| formula | space group | case | observed | functional | remark | result |
|---|---|---|---|---|---|---|
| orthorhombic Ca3BiAs | Pmmn | - | - | HSE | - | electronic permittivity 9.00; refractive index 3.00; birefringence 0.094; reflectance below the gap 0.250; electronic polarisability 26.3 Å³ per formula unit |
| triclinic ZnV2O6 | P-1 | - | ZnV2O6 (C2/m): highest zone-centre phonon 914 cm⁻¹ (powder, Raman) | r²SCAN | without LO-TO splitting | highest zone-center phonon 1015 cm⁻¹ |
| monoclinic MgPTe3 | C2/m | conduction-band electrons | - | r²SCAN with spin–orbit coupling | The undoped crystal's own electrons and holes change the coefficient by 10 μV/K or more up to 10¹⁸ per cm³ at 900 K, and the second set's often at heavier doping and lower temperature too. Those values hang on the gap, and on giving electrons and holes the same relaxation time. r2SCAN usually makes a gap too narrow. HSE06 gives these bands a gap of 1.44 eV | Seebeck coefficient at 900 K (doping 1e+18 per cm³) -595 μV/K; Seebeck coefficient at 900 K (doping 1e+19 per cm³) -461 μV/K; Seebeck coefficient at 900 K (doping 1e+20 per cm³) -271 μV/K; Seebeck coefficient at 900 K (doping 1e+21 per cm³) -110 μV/K |
| tetragonal BaIn4 | I4/mmm | - | - | r²SCAN | - | superconducting temperature at other mu star (0.10) 0.00 K; superconducting temperature at other mu star (0.16) 0.00 K |
| hexagonal Li2Ca2Si2O7 | P6_122 | - | - | r²SCAN | - | vibrational free energy (50 K) 83 meV/atom; vibrational free energy (100 K) 82 meV/atom; vibrational free energy (200 K) 75 meV/atom; vibrational free energy (298 K) 62 meV/atom; vibrational free energy (600 K) -11 meV/atom; vibrational free energy (1000 K) -161 meV/atom |
| monoclinic BaS2 | C2/c | calculated at 300 K | - | r²SCAN+rVV10 | - | lattice thermal conductivity (a) 2.9 W/(m K); lattice thermal conductivity (b) 3.5 W/(m K); lattice thermal conductivity (c) 3.3 W/(m K) |
| orthorhombic KB3H8 | Cmcm | - | - | r²SCAN | has imaginary modes; without LO-TO splitting | highest zone-center phonon 2560 cm⁻¹ |
| Cs2Te3 | Cmc21 | electrons | - | r²SCAN with spin–orbit coupling | The undoped crystal's own electrons and holes change the coefficient by 10 μV/K or more up to 10¹⁹ per cm³ at 900 K, and the second set's often at heavier doping and lower temperature too. Those values hang on the gap, and on giving electrons and holes the same relaxation time. r2SCAN usually makes a gap too narrow. HSE06 gives these bands a gap of 1.08 eV | highest power factor over relaxation time (300 K) 6.0 ×10¹⁰ W/(m K² s); highest power factor over relaxation time (600 K) 15 ×10¹⁰ W/(m K² s); highest power factor over relaxation time (900 K) 24 ×10¹⁰ W/(m K² s) |
| rhombohedral YWN3 | R3c | p-type carriers | - | HSE06 with spin–orbit coupling | - | highest power factor over relaxation time (300 K) 33 ×10¹⁰ W/(m K² s); highest power factor over relaxation time (600 K) 72 ×10¹⁰ W/(m K² s); highest power factor over relaxation time (900 K) 86 ×10¹⁰ W/(m K² s) |
| orthorhombic Na2CoSe2 | Ibam | calculated at 300 K | - | r²SCAN | - | frequency below which heat is carried (50%) 32 cm-1; frequency below which heat is carried (90%) 86 cm-1 |
| KCuThS3 | Cmcm | electrons | - | HSE06 with spin–orbit coupling | - | highest power factor over relaxation time (300 K) 4.5 ×10¹⁰ W/(m K² s); highest power factor over relaxation time (600 K) 11 ×10¹⁰ W/(m K² s); highest power factor over relaxation time (900 K) 18 ×10¹⁰ W/(m K² s) |
| monoclinic HfTiO4 | P2/c | conduction-band electrons | - | HSE06 with spin–orbit coupling | - | highest power factor over relaxation time (300 K) 17 ×10¹⁰ W/(m K² s); highest power factor over relaxation time (600 K) 30 ×10¹⁰ W/(m K² s); highest power factor over relaxation time (900 K) 33 ×10¹⁰ W/(m K² s) |
| Cu2ZnGeTe4 | I-4 | electrons | - | HSE06 with spin–orbit coupling | - | Seebeck coefficient at 600 K (doping 1e+18 per cm³) -284 μV/K; Seebeck coefficient at 600 K (doping 1e+19 per cm³) -281 μV/K; Seebeck coefficient at 600 K (doping 1e+20 per cm³) -125 μV/K; Seebeck coefficient at 600 K (doping 1e+21 per cm³) -60 μV/K |
| rhombohedral Sr3P2S8 | R-3c | - | - | r²SCAN+rVV10 and r²SCAN | - | strongest infrared line 564 cm-1; strongest infrared line's intensity 1360 km/mol; total infrared intensity 3347 km/mol; highest polar longitudinal frequency 587 cm-1 |
| triclinic AgS2O7 | P-1 | calculated at 300 K | - | r²SCAN | - | frequency below which heat is carried (50%) 41 cm-1; frequency below which heat is carried (90%) 299 cm-1 |
| monoclinic In2GeS4 | C2/m | - | - | HSE06 with spin–orbit coupling | - | undoped conductivity over relaxation time (best conducting, 600 K) 0.00022 ×10¹⁸ per Ω m s; undoped conductivity over relaxation time (best conducting, 900 K) 0.016 ×10¹⁸ per Ω m s; undoped conductivity over relaxation time (second, 600 K) 0.00017 ×10¹⁸ per Ω m s; undoped conductivity over relaxation time (second, 900 K) 0.014 ×10¹⁸ per Ω m s; undoped conductivity over relaxation time (third, 600 K) 7.6e-05 ×10¹⁸ per Ω m s; undoped conductivity over relaxation time (third, 900 K) 0.0063 ×10¹⁸ per Ω m s |
| orthorhombic Sr2ScAlO5 | Cmc2_1 | calculated at 600 K | - | r²SCAN | - | median free path (heat carriers) 7.7 nm; median speed (heat carriers) 2.8 km/s; median lifetime (heat carriers) 2.7 ps |
| orthorhombic WMoTe4 | Cmm2 | - | - | r²SCAN+rVV10 and r²SCAN | - | strongest infrared line 239 cm-1; strongest infrared line's intensity 136 km/mol; total infrared intensity 421 km/mol; highest polar longitudinal frequency 285 cm-1 |
| tetragonal La5GaTe8 | I-4 | - | - | HSE06 with spin–orbit coupling | - | undoped Seebeck coefficient with scattering by density of states (900 K) -549 μV/K |
| hexagonal BaIn2P2 | P6_3/mmc | - | - | r²SCAN+rVV10 | without LO-TO splitting | highest zone-center phonon 274 cm⁻¹ |
| BaGeO3 | P212121 | electrons | - | r²SCAN with spin–orbit coupling | - | Seebeck coefficient at 900 K (doping 1e+18 per cm³) -529 μV/K; Seebeck coefficient at 900 K (doping 1e+19 per cm³) -333 μV/K; Seebeck coefficient at 900 K (doping 1e+20 per cm³) -153 μV/K |
| liberite (Li2BeSiO4) | - | p-type carriers | - | r²SCAN with spin–orbit coupling | - | highest power factor over relaxation time (300 K) 12 ×10¹⁰ W/(m K² s); highest power factor over relaxation time (600 K) 23 ×10¹⁰ W/(m K² s); highest power factor over relaxation time (900 K) 24 ×10¹⁰ W/(m K² s) |
| orthorhombic Sr2ZnZrS5 | Cmc2_1 | p-type carriers | - | r²SCAN with spin–orbit coupling | The undoped crystal's own electrons and holes change the coefficient by 10 μV/K or more up to 10¹⁸ per cm³ at 900 K, and the second set's often at heavier doping and lower temperature too. Those values hang on the gap, and on giving electrons and holes the same relaxation time. r2SCAN usually makes a gap too narrow. HSE06 gives these bands a gap of 1.73 eV | Seebeck coefficient at 900 K (doping 1e+18 per cm³) 668 μV/K; Seebeck coefficient at 900 K (doping 1e+19 per cm³) 507 μV/K; Seebeck coefficient at 900 K (doping 1e+20 per cm³) 313 μV/K; Seebeck coefficient at 900 K (doping 1e+21 per cm³) 140 μV/K |
| Ga4TeSe3 | P63mc | at 300 K | - | r²SCAN+rVV10 | - | lattice thermal conductivity (a) 18 W/(m K); lattice thermal conductivity (b) 18 W/(m K); lattice thermal conductivity (c) 0.82 W/(m K) |
| rhombohedral RbBiS2 | R-3m | - | - | r²SCAN+rVV10 | - | volume 28.3 Å³ per atom |
| zircon LuVO4 | - | - | - | r²SCAN | - | percent change of axes for 1 percent of volume (a) 0.38; percent change of axes for 1 percent of volume (c) 0.23 |
| tetragonal MnFeS2 | P-4m2 | calculated at 600 K | - | r²SCAN+rVV10 | - | median free path (heat carriers) 20 nm; median speed (heat carriers) 2.8 km/s; median lifetime (heat carriers) 7.8 ps |
| monoclinic Ba2Ca(BO3)2 | C2/m | conduction-band electrons | - | r²SCAN with spin–orbit coupling | - | Seebeck coefficient at 600 K (doping 1e+18 per cm³) -566 μV/K; Seebeck coefficient at 600 K (doping 1e+19 per cm³) -369 μV/K; Seebeck coefficient at 600 K (doping 1e+20 per cm³) -183 μV/K; Seebeck coefficient at 600 K (doping 1e+21 per cm³) -56 μV/K |
| tetragonal BaCuAsS4 | I-4 | - | - | r²SCAN | signs depend on the cell's orientation | second-harmonic coefficient (d31) -102 pm/V; second-harmonic coefficient (d14) -51.0 pm/V |
| monoclinic BaCo3O6 | C2/m | calculated at 600 K | - | r²SCAN+U | - | lattice thermal conductivity within one 100 nm grain (a) 16 W/(m K); lattice thermal conductivity within one 100 nm grain (b) 15 W/(m K); lattice thermal conductivity within one 100 nm grain (c) 2.7 W/(m K) |
| monoclinic Ag2CuFeO4 | P2/m | - | - | r²SCAN+U | - | rms displacement at 298 K (Fe, a) 0.071 Å; rms displacement at 298 K (Fe, b) 0.070 Å; rms displacement at 298 K (Fe, c) 0.084 Å; rms displacement at 298 K (O, a) 0.080 Å; rms displacement at 298 K (O, b) 0.082 Å; rms displacement at 298 K (O, c) 0.078 Å |
| tetragonal LaSbTe | P4/nmm | - | - | PBEsol with spin–orbit coupling | - | phonon energy below which half of the resistivity at 77 K lies 10 meV |